In experiments on SnTe (Fm-3m), the volume is 31.55 Å³/atom (diffraction). We ran revPBE+D3 on rock salt tin telluride and found that its V/N is 31 Å^3/atom. We ran MS2 on triclinic FeGe(OH)$_{6}$ [No. 1] and found that its V/N is 7 Å^3/atom. When Heusler Ru$_{2}$TiSi is calculated with PBEsol, the V/N is 13 Å^3/atom. Experimentally, Na2SO3 (P-3) has a volume of 13.10 Å³/atom (diffraction). When trigonal sodium sulfite [No. 147] is calculated with r2SCAN, the V/N is 13 Å^3/atom. Measurements on PtSn (P63/mmc) find a volume of 19.91 Å³/atom (diffraction). When NiAs-type PtSn [No. 194] is calculated with AM05, the V/N is 20 Å^3/atom. Experimentally, Dy (P63/mmc) has a volume of 31.53 Å³/atom (49 K, diffraction). When hcp dysprosium is calculated with optB86b-vdW, the V/N is 30 Å^3/atom. When Cr3Ir (Pm-3n) is measured, the volume is 12.71 Å³/atom (diffraction). When cubic Cr$_{3}$Ir [No. 223] is calculated with vdW-DF2, the V/N is 14 Å^3/atom. In experiments on ZrO2 (P42/nmc), the volume is 11.13 Å³/atom (diffraction). When tetragonal zirconia [No. 137] is calculated with PBE+D3, the V/N is 11 Å^3/atom. In experiments on AgInS2 (I-42d), the volume is 24.16 Å³/atom (diffraction). When chalcopyrite silver indium sulfide [No. 122] is calculated with r2SCAN+D4, the V/N is 24 Å^3/atom. When Sc3CrO6 [R-3] is calculated with MS2, the V/N is 11 Å^3/atom. In the lab, Pd(IO3)2 (Pbca) shows a volume of 14.76 Å³/atom (293 K, diffraction). When orthorhombic palladium iodate [No. 61] is calculated with B3LYP, the V/N is 18 Å^3/atom. Measurements on Tl4Ta2S11 (P-1) find a volume of 25.74 Å³/atom (diffraction). When triclinic Tl$_{4}$Ta$_{2}$S$_{11}$ [No. 2] is calculated with PBE0, the V/N is 28 Å^3/atom. As measured, Li(H2SeO3)(HSeO3) (Pc) has a volume of 10.82 Å³/atom (diffraction). We ran r2SCAN+rVV10 on Li(H2SeO3)(HSeO3) [Pc] and found that its V/N is 10 Å^3/atom. Experimentally, EuO (Fm-3m) has a volume of 17.01 Å³/atom (diffraction). We ran PET-OMat (a learned potential that was trained on PBE), at its own relaxed structure and not DFT's on rock salt europium monoxide and found that its V/N is 16 Å^3/atom. In the lab, NbCo2 (Fd-3m) shows a volume of 12.95 Å³/atom (diffraction). When C15 NbCo2 [Fd-3m] is calculated with LAK, the V/N is 14 Å^3/atom. Experimentally, ZnTa2O6 (Pbcn) has a volume of 11.32 Å³/atom (diffraction). When ZnTa2O6 [P42/mnm] is calculated with revPBE, the V/N is 12 Å^3/atom. When SrGa2S4 [Fddd] is calculated with HSE06, the V/N is 24 Å^3/atom. As measured, Mg10Si3O14(OH)4 (Pnn2) has a volume of 8.94 Å³/atom (diffraction). When orthorhombic Mg$_{10}$Si$_{3}$O$_{14}$(OH)$_{4}$ [No. 34] is calculated with PBEsol, at 300 K with vibrations, on the crystal relaxed again in that, the V/N is 9 Å^3/atom. In the lab, K2Se (Fm-3m) shows a volume of 37.69 Å³/atom (diffraction). We ran rev-vdW-DF2 on antifluorite potassium selenide [No. 225] and found that its V/N is 37 Å^3/atom. Experiment gives CuF2 (P21/c) a volume of 11.45 Å³/atom (diffraction). When monoclinic copper(II) fluoride is calculated with RPBE, the V/N is 14 Å^3/atom. When tetragonal BaCuTeF [No. 129] is calculated with r2SCAN+D3, the V/N is 23 Å^3/atom. In experiments on K2AgVS4 (Fddd), the volume is 26.18 Å³/atom (diffraction). We ran BEEF-vdW on orthorhombic K$_{2}$AgVS$_{4}$ [No. 70] and found that its V/N is 28 Å^3/atom. We ran BLYP on TaFe2 [P63/mmc] and found that its V/N is 13 Å^3/atom. In experiments on HoAu2 (I4/mmm), the volume is 20.15 Å³/atom (diffraction). When tetragonal HoAu$_{2}$ [No. 139] is calculated with r2SCAN+rVV10, the V/N is 20 Å^3/atom. In experiments on OsS2 (Pa-3), the volume is 14.79 Å³/atom (diffraction). When erlichmanite (osmium disulfide) is calculated with r2SCANh, the V/N is 15 Å^3/atom. We ran MS2 on B20 PtAl [No. 198] and found that its V/N is 14 Å^3/atom. When Cs3Bi2I6Cl3 [P-3m1] is calculated with HSE06+D3, the V/N is 40 Å^3/atom. Measurements on Ca4LaO(BO3)3 (Cm) find a volume of 13.01 Å³/atom (diffraction). We ran r2SCAN+rVV10 on Ca4LaO(BO3)3 [Cm] and found that its V/N is 13 Å^3/atom. In the lab, Ti4O7 (P-1) shows a volume of 10.57 Å³/atom (diffraction). We ran BEEF-vdW on Ti4O7 [P-1] and found that its V/N is 11 Å^3/atom. Experimentally, CsSbSe2 (P21/c) has a volume of 35.65 Å³/atom (diffraction). We ran vdW-DF3-opt2 on monoclinic CsSbSe$_{2}$ [No. 14] and found that its V/N is 35 Å^3/atom. As measured, Ti3SiC2 (P63/mmc) has a volume of 12.06 Å³/atom (diffraction). When titanium silicon carbide MAX phase is calculated with optB86b-vdW, the V/N is 12 Å^3/atom. Experimentally, PtGe (Pnma) has a volume of 16.14 Å³/atom (diffraction). When MnP-type platinum monogermanide [No. 62] is calculated with revTPSS, the V/N is 16 Å^3/atom.